compound	space group	case	functional	remark	volume [Å³ per atom]	lab value
FePt3Pd12	P4/mmm	-	GGA-PBEsol	-	14.5	-
Hf5Ge3	P63/mcm, No. 193	(0001) biaxial strain, ε = -0.5%	PET-OMat-S (machine-learned potential)	-	19.1	-
Ti3TaMn4	Pmmm, No. 47	-	PET-OMat-S (machine-learned potential)	-	13.6	-
ZrSe3	P21/m, No. 11	[001] axis strained uniaxially by +0.8%	GFN1-xTB (tight binding)	doubtful: it relaxed to a cell whose proportions differ from the given one's by over 8%	22.1	unstrained ZrSe3 (P21/m): volume = 23.74 Å³/atom (diffraction)